DFT results

[DFT-LDA] SnGe2SiO8 (Pmm2): theoretical energy band gap = 1.88 eV
[DFT (PBE)] Nb4V2Ir6Zn (R-3m): volume per atom = 15.8 Å³/atom
[non-SCC DFTB (tight binding)] alpha-quartz silicon dioxide (P3_221), +1% (0001) biaxial strain (remark: without LO-TO splitting): highest-frequency Γ mode without LO–TO splitting = 1183 cm^-1; vs experiment: unstrained SiO2 (P3221): highest zone-centre phonon = 1157 cm⁻¹ (1.5 K, infrared reflectivity fit)
[PBEsol+D3] L-antimony(III) oxyfluoride: volume per atom = 15.6 Å³/atom; vs experiment: volume = 16.62 Å³/atom (diffraction)
[MACE-MPA-0 (machine-learned potential)] HfZrCrN3 (P3m1): volume per atom = 10.7 Å³/atom
[PET-OMat-S (machine-learned potential)] InGa5PSb5 (Pmm2): formation enthalpy = -0.14 eV/atom
[PW91] K2Mg2PSb (P3m1) (remark: doubtful: the gap is so narrow that the bands may be crossed or inverted): theoretical E_g^dir = 0.101 eV
[PBE+U] Na2GdSi4 (Ima2): maximum site-projected spin moment = 7.000 Bohr magnetons
[DFT (PBEsol)] ZrSnSSe3, sheet: work function = 5.89 eV
[MACE-MPA-0 (machine-learned potential)] LaYO3 (P3m1): volume per atom = 15.2 Å³/atom
[MACE-MPA-0 (machine-learned potential)] SnGeO4 (Cmmm): Hill-averaged shear modulus G_H = 103.2 GPa, isotropic Young's modulus in the Voigt–Reuss–Hill (VRH) scheme = 262.2 GPa, ν (Hill average) = 0.270, polycrystalline longitudinal sound velocity = 7.182 km/s, v_t (polycrystal) = 4.032 km/s, Θ_D (elastic) = 598.3 K
[PBE+D3] K2Ag2SeTe (P4mm): formation enthalpy = -0.68 eV/atom
[PBE0@PBE] InGaP2 (Cm), +1% (001) biaxial strain: theoretical energy band gap = 2.34 eV; vs experiment: unstrained Ga0.5In0.5P (alloy, F-43m): band gap = 1.9 eV (298 K, direct, random alloy (disordered Ga/In))
[r2SCAN+D3(BJ)-ATM] LiAlTe2 (Amm2) (remark: doubtful): DOS within ~0.2 eV of E_F = 0.312 states/eV per atom
[PET-OMat-S (machine-learned potential)] PbGeAs2, sheet: mean 2D Young's modulus = 55.27 N/m
[rigid-ion Morse (force field)] MgZn3O4 (Pmm2), -3% biaxial strain in the (001) plane, other dimensions held: lowest zone-center optical phonon frequency (negative if imaginary) = 77.76 cm^-1
[DFT (PBE)] NiAs-type MoN (P63/mmc), +1.5% uniaxial strain along [0001] (remark: doubtful): strain energy = 4.254 meV per atom
[WC] TiSi2O6 (C2): m_h* (harmonic average over directions) = 2.683 m_e
[revTPSS] GaNiO3 (R-3) (remark: not the ground state; doubtful: the run may have ended in a false, metastable or unconverged electronic or spin state): theoretical energy band gap = 0.00 eV
[HSE06 hybrid DFT] YSc2AlN4 (P2/m), -4.5% uniaxial strain along [010]: theoretical energy band gap = 1.13 eV
[r2SCAN meta-GGA] NaCuS (P4/nmm), +3% equibiaxial strain in (001), other strain components zero: lowest zone-center optical phonon frequency (negative if imaginary) = 60.40 cm^-1
[DFT (PBE)] La2TaPO8 (Cm): a = 14.40 Å, b = 3.958 Å, c lattice constant = 5.356 Å, density ρ = 6.736 g/cm³, average nearest-neighbor distance = 1.909 Å, ∠(a, c) of the conventional cell = 93.52 deg
[r2SCAN meta-GGA] WCrO6 (P4mm), fixed WMoO6 cell: theoretical energy band gap = 0.00 eV
[DFT (PBEsol)] W2MoGe3Si3 (Cm), [001] axis strained uniaxially by -0.75%: volume per atom = 14.1 Å³/atom